Simulation summary

monoclinic C6HF5O (space group Cc, monoclinic), -2% uniaxial strain along [100] by rVV10 -> volume 11 A^3/atom; vs observed: unstrained C6HF5O (Cc): volume = 12.02 Å³/atom (292 K, diffraction)
orthorhombic Cs3KO6Rb2 (space group Imm2, orthorhombic) by HSE06 -> volume 24 A^3/atom
hexagonal BaSn2 (space group P6/mmm, hexagonal) by rev-vdW-DF2 -> volume 37 A^3/atom; vs observed: BaSn2 (P-3m1): volume = 34.65 Å³/atom (293 K, diffraction)
MnCdZn2 (space group I4/mmm) by PBEsol -> volume 15 A^3/atom